C11H9ClN2 (P-1): calculated and measured properties

Volume. In the lab it is 10.29 Å³/atom (119 K, diffraction). Calculations give 9.81 Å³/atom with r²SCAN+rVV10.